Benchmark for ThCoC2 (Amm2)

Debye temperature: calculated: DFT-r2SCAN 441 K | expt.: 449 K (roughly, from the low-temperature heat capacity, on a polycrystal)
Band gap: calculated: DFT-r2SCAN 0.00 eV | expt.: 0 eV (a metal, no gap)